Calculated properties

At the DFT (PBE) level, PbTi2HfO6 (space group P4/mmm) shows a heat of formation of -2.32 eV atom⁻¹.

According to DFT (PBE), a two-dimensional structure of gallium selenide (εxx = +1%, other strain components zero, x ∥ shortest lattice vector) has an E(ε) − E(0) of 0.531 meV/atom and a uniaxial stress (tension positive) of 0.675 N/m.

According to SCAN, orthorhombic VZrHf₂O₈ (space group Cmmm, no. 65) (-3.6% (001) biaxial strain, out-of-plane dimension fixed) has a net magnetic moment μ of 0.08 μB per atom.

According to PET-OMAD-S (machine-learned potential), cubic silicon (space group Pm-3m, no. 221) has a volume of 15.8 Å3/atom. Measurements on Si (Fd-3m) find a volume of 20.02 Å³/atom (300 K, diffraction).

At the DFT (PBE) level, NiSi (space group Fm-3m) shows an electronic density of states near the Fermi level (within about 0.2 eV) of 0.620 states/eV per atom, an avg. Fermi velocity vF of 7.704 10⁵ m/s and an energy difference ΔE with respect to the Pnma phase of 519.0 meV/atom.

According to r2SCAN+rVV10, hexagonal Ag₃Ca₃AsP₂ (space group P-6, no. 174) (remark: doubtful: it includes the strain energy of another functional's geometry) has a heat of formation of -0.88 eV atom⁻¹.

According to mBJ, ScInGa2O6 (space group R3) has an effective mass of electrons of 0.39 m_0.

According to HSE06 hybrid DFT, K2TaNbO6 (space group R3m) (+4.5% biaxial strain in the (0001) plane, other dimensions held) has a calculated smallest valence-to-conduction band gap at the same k-point of 4.134 eV.

According to DFT (PBE), trigonal GaInNAs (space group P3m1, no. 156) has a heat of formation of -0.07 eV atom⁻¹.

According to DFT (PBE), HfZrTi2Mo8 (space group P3m1) has a density ρ of 8.893 g/cm3, a mean distance to the closest neighbouring atom of 2.761 Å, a unit-cell parameter a of 5.355 Å, a lattice constant c of 8.518 Å and a mean distance between the Mo site and its first-shell neighbors of 2.851 Å.

According to DFT (PBEsol), orthorhombic PdCo₅Fe₆ (space group Pmmm, no. 47) has an electronic density of states near the Fermi level (within about 0.4 eV) of 0.998 states/eV per atom, a near-EF spin polarization of -70.05 % and a highest spin magnetic moment among all atomic sites of 2.758 Bohr magnetons.

At the optB88-vdW level, tetragonal Sn₃CuO₄ (space group P4mm, no. 99) (+3% (001) biaxial strain, out-of-plane dimension fixed) shows an electronic density of states near the Fermi level (within about 0.2 eV) of 0.237 states/eV per atom.

According to DFT (PBE), cubic ordered Mg₀.₇₅Cd₀.₂₅O (space group Pm-3m, no. 221) ((111)-plane biaxial strain: -0.5%) has a unit-cell parameter a of 4.426 Å, a density ρ of 4.776 g/cm3, a mean distance to the closest neighbouring atom of 2.213 Å, a d_min(Cd–first shell) of 2.213 Å, a maximum distance from Cd to its first-shell neighbors of 2.213 Å and a relative change in the (111) interplanar spacing of 0.286 %.

At the PET-OMat-S (machine-learned potential) level, CsCl-type CdAg (remark: without LO-TO splitting) shows a highest Γ-point phonon frequency of 122 1/cm.

At the SevenNet-l3i5 (machine-learned potential) level, TiMo2C3 (space group P-6m2) (+1.5% biaxial strain in the (0001) plane) shows an E(ε) − E(0) of 9.311 meV/atom and an average in-plane normal stress (+ tensile, − compressive) of 9.317 GPa.

According to WC, rhombohedral ordered Si₀.₅Ge₀.₅ (space group R3m, no. 160) has a calculated bandgap of 0.49 eV. When Si0.5Ge0.5 (alloy, amorphous) is measured, the optical gap is 1.43 eV (film, hydrogenated a-Si,Ge:H, about 50 at.% Ge, magnetron sputtered, Tauc plot).

At the DFT-LDA level, GaBAs2 (space group R3m) shows a lowest Γ-point phonon frequency excluding acoustic modes (imaginary reported as negative) of 84.40 1/cm.

According to DFT (PBE), trigonal Al₂InScO₆ (space group P-3m1, no. 164) has a calculated smallest valence-to-conduction band gap at the same k-point of 3.204 eV.

According to DFT (PBE), Ba3Co8B6 (space group Fmmm) has a highest spin magnetic moment among all atomic sites of 0.000 Bohr magnetons.

According to DFT (PBEsol), rhombohedral AlYSc₂O₆ (space group R3, no. 146) has an effective mass of electrons of 1.64 m_0.

According to revPBE, hexagonal Sr₂KAsCl₂ (space group P-6m2, no. 187) has a C33 of 49.24 GPa, a C44 of 5.47 GPa, a Poisson's ratio (Hill) of 0.309, a vL (polycrystal) of 3.518 km s⁻¹, a S-wave velocity of the polycrystalline material of 1.850 km s⁻¹ and a Debye temperature ΘD from the average sound velocity of 189.8 K.

At the DFT (PBEsol) level, hexagonal Li₈GeO₆ (space group P6₃cm, no. 185) (+1% [1-100] uniaxial strain) shows a unit-cell parameter a of 5.519 Å, a lattice constant c of 10.68 Å, a density ρ of 2.659 g/cm3, a mean distance to the closest neighbouring atom of 1.882 Å, a d_min(Ge–first shell) of 1.761 Å and a maximum distance from Ge to its first-shell neighbors of 1.804 Å. As measured, unstrained Li8GeO6 (P63cm) has a = 5.501, c = 10.722 Å (diffraction).

According to MACE-MPA-0 (machine-learned potential), inverse perovskite InLa₃N ((001)-plane biaxial strain: -1%) has a lowest Γ-point phonon frequency excluding acoustic modes (imaginary reported as negative) of 41.58 1/cm.

According to DFT-LDA, a two-dimensional structure of Bi₅SbTe₉ (+0.5% in-plane biaxial strain) has a CBM depth below vacuum of 4.74 eV.